DFT results

At the r2SCAN+rVV10 level, GaAs5 in Pna21 shows an incompressibility of 31 GPa.
At the HSE06 level, Cd2In4Sn2AsP7 in Cm shows a calculated band gap Eg of 0.86 eV.
At the PBEsol level, HfTi3Nb2Sb2 in Pmm2 shows an incompressibility of 145 GPa.
At the r2SCAN+D4 level, PtAuTe2 in R3m shows a mean atomic volume of 23.6 Å³/atom.
At the HSE06 level, LiGaGeO4 in P4122 shows a mean atomic volume of 9.5 Å³/atom. Experiment gives LiGaGeO4 (R-3) a volume of 12.41 Å³/atom (diffraction).
At the r²SCAN level, HfTaWB2 in P4/mbm shows an incompressibility of 261 GPa.
At the r2SCAN's bands with HSE06's correction to the gap (with spin-orbit coupling) level, HgS in Pnma (temperature: 900, carriers: electrons, doping: 19) shows a calculated Eg (with SOC) of 2.34 eV. Measurements on HgS (P3221) find a band gap of 2.27 eV (roughly, an optical gap, at an unstated temperature).
According to G0W0 from r2SCAN, Sr2Y3N3H4 in I4/mmm has a G₀W₀ onset energy for fast impact ionization by hot electrons of 6.8 eV, a calculated G0W0 quasiparticle gap used in the ionisation rate calculation of 1.53 eV, a fast impact ionisation onset E_onset for holes (G₀W₀) of 12.0 eV and an electron lifetime τ(Ec + 15 eV) from G_0W_0 of 0.59 fs.
According to r2SCAN+rVV10, the YPdSi2 (041) surface in Cmcm has a surface energy per unit area of 1.45 J/m².
At the r²SCAN level, Ti8N7 in P4/mmm shows a ΔEf of -1.86 eV/atom.
At the r²SCAN level, Ba4Al6O13 in P63mc shows a mean atomic volume of 17.5 Å³/atom.
At the r²SCAN level, MgTiSb2O8 in Cmm2 shows a ΔEf of -2.27 eV/atom.